According to r2SCAN+rVV10, bismuth (Bi) (space group Im-3m) (spin-unpolarized) has an atomic volume of 30.6 A^3/atom. In experiments on Bi (R-3m), the volume is 35.39 Å³/atom (diffraction).